First-principles data

compound, symmetry, case, measured, functional, remark, result
Al6Sb5As, Pm, "Ge substituting for Sb (site 2 of 5), 1 in 10", -, PBEsol, -, energy of substitution 0.75 eV
3C-SiC, F-43m, "(110) surface, 9.2 Å film, hydrogen-capped", -, r2SCAN+D3(BJ), -, IP 5.32 eV
Sn3TiS6Se2, "Cm, #8", "neutral tin vacancy defect (Vac_Sn) (next to 5 S and 1 Se), 24-atom supercell, elemental reference states", -, MACE-MPA-0+D3(BJ) (machine-learned potential), -, E_form 2.89 eV
HfMoN2, P-6m2, "(11-20) surface, 10.8 Å film", -, LDA, -, WF 3.51 eV
AgCuIn4, I422, "(100) surface, 10.3 Å film", -, r²SCAN, doubtful: it includes the strain energy of another functional's geometry, γ_surf 0.58 J/m2
In2GaN3, P3m1, "(11-20) surface, 3.4 Å film", -, PBE, -, IP 5.48 eV
NbSe2, P63/mmc, "sheet, 3 layers", NbSe2 (P63/mmc): work function 5.9 eV, SCAN, -, WF 5.66 eV
half-Heusler SnCuMg, -, "neutral tin vacancy defect (Vac_Sn), 24-atom host supercell", -, PBEsol, -, D(E) averaged from about 0.4 eV below to about 0.4 eV above E_F 0.359 states/eV per atom
Au, -, "(111) slab, ca. 7 Å thick, outermost gold exchanged for palladium", -, PBE, -, calculated energy band gap 0.00 eV
MnZrSr2O6, "P4/mmm, #123", -, -, PW91, not the ground state; doubtful: it includes the strain energy of another functional's geometry, E_form -2.91 eV/atom
ZnSiN2, R3m, "neutral N vacancy (next to 3 Si and 1 Zn), under -1.2% of biaxial strain in the (0001) plane (on the ordered crystal's own axes), 28-atom cell, from the pure elements", -, r²SCAN, doubtful: it includes the strain energy of another functional's geometry, E_form 5.44 eV
Al6As5Sb, "P3m1, #156", "germanium at the arsenic position (Ge_As) (site 2 of 5), doped with 5% germanium", -, r2SCAN0, "doubtful: the k-mesh, or the interpolation on it, may be too coarse", calculated maximum bandgap in the neighbourhood of the Fermi energy 1.446 eV; total magnetic moment per cell 0.000 μ_B; maximum site-projected spin moment 0.000 μ_B